{"formula": "Al8CoLu2", "sg": "Cmmm", "case": "Ti(Lu), 1 out of 6", "xc": "PBEsol", "mean density of states in a window of roughly ±0.4 eV centred on E_F [states/eV per atom]": 0.327}
{"formula": "ordered Sn0.2Ge0.8Se0.2Te0.8(11-20) surface", "sg": "R3m", "case": "8.4 Å slab", "xc": "PBEsol", "CBM depth below vacuum [eV]": 4.12}
{"formula": "O6Sr2TaTi", "sg": "P4/mmm", "xc": "r2SCAN", "a-axis length [Å]": 3.984, "unit-cell edge length c [Å]": 7.971}
{"formula": "MoGeO4", "sg": "Cmmm", "case": "(010) surface, 10.1 Å film", "xc": "PBE", "remark": "not the ground state", "WF [eV]": 5.13}
{"formula": "1T-Cl2Fe", "xc": "rev-vdW-DF2", "heat of formation [eV/atom]": -0.84, "measured": "Cl2Fe (trigonal, R-3m): formation enthalpy -342 kJ/mol"}
{"formula": "ordered Ga0.5Al0.5As0.25P0.75", "sg": "Fmm2", "xc": "HSE06+D4", "remark": "doubtful: it includes the strain energy of another functional's geometry", "ΔH_mix relative to GaAlAs2 (P-4m2) and GaAlP2 (P-4m2) [meV per atom]": 3.407}
{"formula": "CCoMgNi2", "sg": "P4/mmm", "xc": "PBEsol", "a-axis length [Å]": 3.791, "unit-cell edge length c [Å]": 3.682, "calculated density [g/cm^3]": 6.671, "mean distance to the closest neighbouring atom [Å]": 2.023, "average distance from Co to its 2 nearest neighbors [Å]": 1.841}
{"formula": "ordered In0.5Ga0.5Se0.5Te0.5", "sg": "Cm", "xc": "LDA", "remark": "doubtful: the gap is so narrow that the bands may be crossed or inverted", "computed bandgap [eV]": 0.14}
{"formula": "ordered NiGe0.5Si0.5", "case": "(100) film, ≈9 Å thick, Ge → Pd substitution at the outermost Ge sites", "xc": "PBEsol", "mean distance to the closest neighbouring atom [Å]": 2.300, "thickness t measured between outermost atomic centres [Å]": 7.749, "distance from a substituted site to the nearest host atom in the film [Å]": 2.468}
{"formula": "As4Cu6Hg3S12", "sg": "R3", "case": "neutral V(As) (site 2 of 2), 25 atoms per supercell", "xc": "PBE", "average outward displacement of the defect's nearest neighbors [Å]": -0.037, "largest host-atom relaxation distance [Å]": 0.248}
{"formula": "ordered Hf0.5Zr0.5O2(010) surface", "sg": "P2_1/m", "case": "3.6 Å slab", "xc": "PBEsol", "CBM depth below vacuum [eV]": 2.44}
{"formula": "NiSi2Ti", "case": "(100) film, around 8 Å in thickness, indices relative to the ordered structure's axes", "xc": "PBE", "mean density of states in a window of roughly ±0.2 eV centred on E_F [states/eV per atom]": 0.474}
{"formula": "ordered BiSbS1.5Te1.5", "case": "sheet", "xc": "PBEsol", "valence band maximum below the vacuum level [eV]": 5.43}
{"formula": "Si2TaTi(100) surface", "sg": "Cmmm", "case": "7.1 Å slab", "xc": "PBE", "remark": "doubtful", "mean density of states in a window of roughly ±0.2 eV centred on E_F [states/eV per atom]": 0.723}
{"formula": "MgCdSnSiO6", "sg": "R3", "case": "Au substituting for Mg, 1 in 4", "xc": "PBE", "remark": "doubtful: it includes the strain energy of another functional's geometry", "substitution energy E_sub [eV]": 7.87}
{"formula": "AsGa3O12P2", "sg": "C2", "xc": "PBEsol", "mean electronic dielectric constant ε_∞": 2.871, "isotropically averaged refractive index n(λ → ∞)": 1.694}
{"formula": "GeBiSbTe4", "sg": "Pm", "case": "sheet, 1 layer", "xc": "HSE06", "computed minimum direct energy gap [eV]": 0.807, "measured": "bulk GeBiSbTe4 (trigonal, R-3m): band gap 0.2 eV"}
{"formula": "HfTaS2Se2", "sg": "Pm", "case": "sheet, 1 layer", "xc": "PBE+D3(BJ)", "remark": "doubtful", "WF [eV]": 5.09}
{"formula": "PbSi2Ge3", "sg": "Imm2", "case": "(010) surface, 12.2 Å film", "xc": "r2SCAN", "mean density of states in a window of roughly ±0.2 eV centred on E_F [states/eV per atom]": 0.186}
{"formula": "CdCl2", "sg": "P-4m2", "case": "sheet, 4 layers thick", "xc": "r2SCAN+D3(BJ)", "computed bandgap [eV]": 3.65, "measured": "bulk CdCl2 (R-3m): band gap 6.4 eV (single crystal, near-normal-incidence reflectance)"}
{"formula": "CdTe(110) surface", "case": "9.1 Å slab", "xc": "r2SCAN", "CBM depth below vacuum [eV]": 3.71, "measured": "CdTe (zinc blende, F-43m): electron affinity 4.3 eV"}
{"formula": "C5Ta3W3", "sg": "Cm", "xc": "r2SCAN", "heat of formation [eV/atom]": -0.29}
{"formula": "zircon GdO4V(110) surface", "case": "10.3 Å slab", "xc": "PBE", "valence band maximum below the vacuum level [eV]": 7.39}
{"formula": "Cd3SeTe2", "sg": "I-4m2", "xc": "HSE06@PBE", "computed minimum direct energy gap [eV]": 1.327}
{"formula": "BrCl2CsPb perovskite", "sg": "P4/mmm", "xc": "PBEsol", "hole eff. mass (directional harmonic avg.) [m₀]": 0.162, "polycrystalline shear modulus in the Voigt-Reuss-Hill approximation [GPa]": 9.55, "polycrystalline Young's modulus (Hill) [GPa]": 25.29, "highest Gamma-point phonon wavenumber of the calculated cell [cm⁻¹]": 125.9, "Voigt-Reuss-Hill Poisson ratio ν_VRH": 0.324, "polycrystalline P-wave velocity [km/s]": 2.893}
{"formula": "GeHfN8Si3Sn", "sg": "Pm", "xc": "vdW-DF", "computed bandgap [eV]": 2.08}
{"formula": "C14 CaMg2", "xc": "r2SCAN", "remark": "doubtful: the k-mesh, or the interpolation on it, may be too coarse", "a-axis length [Å]": 6.274, "unit-cell edge length c [Å]": 9.951, "measured": "a = 6.22, c = 10.1 Å (MgZn2 type (C14))"}
{"formula": "ordered Mg0.25Cd0.75S0.25Se0.25Te0.5", "sg": "Pmm2", "xc": "HSE03", "remark": "doubtful: it includes the strain energy of another functional's geometry", "ΔH_mix relative to Cd4SSeTe2 (Pmm2) and Mg4SSeTe2 (Pmm2) [meV per atom]": -6.377}
{"formula": "GeNi3PtSi3", "sg": "Pm", "case": "Pd(Ni) (next to 2 Ge, 4 Ni and 4 Si), doped with 16.7% palladium", "xc": "WC", "mean density of states in a window of roughly ±0.4 eV centred on E_F [states/eV per atom]": 0.293}
{"formula": "ZrSn3S8", "sg": "P2/m", "xc": "PBE+D3(BJ)", "average spacing between neighboring layers [Å]": 5.778}
{"formula": "O3Rh2(0001) surface", "sg": "R-3c", "case": "4.6 Å slab", "xc": "PET-MAD-S 1.6+D3(BJ) (machine-learned potential)", "specific surface energy [J m-2]": 1.88}
{"formula": "TaNbC2", "sg": "R-3m", "case": "(11-20) surface, 6.2 Å film", "xc": "LDA", "WF [eV]": 4.44}